Simulation summary

Task: estimate the GGA-PBEsol result for K2Li2PtO4 (C2/m) (remark: doubtful).
Answer: hole effective mass (harmonic mean over directions) 2.648 m0

Task: estimate the r²SCAN result for monoclinic Zr4Nb3VW4 (P2/m).
Answer: electronic density of states near the Fermi level (within about 0.4 eV) 1.075 states/eV per atom, max. Γ phonon freq. (computed cell) 300.8 cm^-1 and ΔE_mix vs. Imma ZrNbW and Imma ZrVW 2.27 meV atom⁻¹

Task: estimate the LC-ωPBE result for Ag3HfF7 (Cm).
Answer: atomic volume 15.8 Å3/atom

Q: What does r²SCAN give for rhombohedral BaZn2Sn (R-3m)?
A: The electronic density of states near the Fermi level (within about 0.2 eV) is 0.636 states/eV per atom, the average Fermi velocity is 4.877 10⁵ m/s, the unscreened plasma energy averaged over polarisation directions is 4.476 eV, the Drude plasma frequency for light polarized in the basal plane is 4.797 eV, the ρ0λ averaged over transport directions is 14.99 10⁻¹⁶ Ω m² and the in-plane ρ0 × λ (⊥ c) is 13.96 10⁻¹⁶ Ω m².

Q: What does OFR2 give for hexagonal Mo3Co2Ni (P-6m2)?
A: The electronic density of states near the Fermi level (within about 0.2 eV) is 1.003 states/eV per atom, the spin polarization near EF is -12.03 % and the largest atomic spin magnetic moment is 0.611 μ_B.

Task: estimate the PET-OMAD-S+D3(BJ) (machine-learned potential) result for Lu2Sc2S4BrCl3 (Fmm2).
Answer: max. Γ phonon freq. (computed cell) 331.0 cm^-1 and ΔE_mix vs. Pmm2 LuScS2Br2 and Pmm2 LuScS2Cl2 1.504 meV atom⁻¹

Task: estimate the GGA-PBEsol result for tetragonal V5Cr (P4/mmm).
Answer: atomic volume 12.6 Å3/atom

Q: What does r²SCAN give for tetragonal BaAlGa2Si (I4mm)?
A: The E_form is -0.37 eV per atom.

Q: What does r²SCAN give for orthorhombic Zr3Mn3Co3Si2Ge (Imm2)?
A: The atomic volume is 13.2 Å3/atom.

Task: estimate the WC result for beta-zirconium monosilicide (biaxially strained by +2% in the (010) plane).
Answer: electronic density of states near the Fermi level (within about 0.2 eV) 0.316 states/eV per atom

Task: estimate the HSEsol result for Li3Sn (Fm-3m) (at 3 GPa).
Answer: electronic density of states near the Fermi level (within about 0.2 eV) 0.259 states/eV per atom and average Fermi velocity 9.930 10⁵ m/s

Task: estimate the r²SCAN result for tetragonal silver(II) sulfate (I-4).
Answer: lattice parameter a 5.892 Å, density 4.165 g/cm^3 and average nearest-neighbor distance ⟨dNN⟩ 1.600 Å

Task: estimate the GGA-PBEsol result for tetragonal Nb2CoRh5 (I4/mmm).
Answer: E_form -0.47 eV per atom

Q: What does r²SCAN give for cubic Rh7In (Fm-3m)?
A: The atomic volume is 14.3 Å3/atom.

Task: estimate the HSE03 result for rhombohedral yttrium monocarbide (R-3m).
Answer: calculated Eg 0.00 eV

Task: estimate the HSE result for monoclinic barium peroxide (C2/m).
Answer: calculated Eg 3.82 eV

Task: estimate the HSE result for theta-MnN (I4/mmm) (+1.6% biaxial strain in the (001) plane).
Answer: electronic density of states near the Fermi level (within about 0.4 eV) 0.210 states/eV per atom, max. Γ phonon freq. (computed cell) 574.0 cm^-1, largest atomic spin magnetic moment 3.749 μ_B, strain energy 7.173 meV atom⁻¹ and average in-plane normal stress (+ tensile, − compressive) 6.980 GPa
When unstrained MnN (θ, tetragonally distorted rocksalt, I4/mmm) is measured, the ordered moment is 3.3 μB (for Mn, 298 K, neutron powder diffraction).

Q: What does PBEsol+DMFT give for orthorhombic Cd2TiSe2S2 (Fmm2) (cell parameters taken from Cd2SnSe2S2)?
A: The maximum dynamically screened moment of a d shell in the paramagnetic state is 0.000 μ_B and the maximum instantaneous local moment of a d shell is 1.471 μ_B.

Task: estimate the r2SCAN0 result for monoclinic BiSbGeO5 (Cm) (uniaxial [001] strain of +2.4%, laterally clamped).
Answer: calculated Eg 4.64 eV

Q: What does GGA-PBEsol give for orthorhombic LuAuOS (Cmme)?
A: The lowest optical phonon frequency at Γ (imaginary shown as negative) is 25.49 cm^-1.

Q: What does GGA-PBEsol give for tetragonal SRO (I4/mcm) (biaxially strained by +1% in the (110) plane) (remark: without LO-TO splitting)?
A: The ω_max(Γ) is 658 cm^-1.

Q: What does r2SCAN+rVV10 give for Rh2O3(II)-type gallium oxide (+2% [001] uniaxial strain)?
A: The atomic volume is 9.4 Å3/atom.
Experimentally, unstrained Ga2O3 (C2/m) has a volume of 10.44 Å³/atom (273 K, diffraction).

Q: What does r²SCAN give for clinocervantite (antimony tetroxide) (remark: without LO-TO splitting)?
A: The ω_max(Γ) is 801 cm^-1.

Task: estimate the HSE result for B2 TiCu (Pm-3m) (on the lattice of TiRu) (remark: without LO-TO splitting).
Answer: ω_max(Γ) 228 cm^-1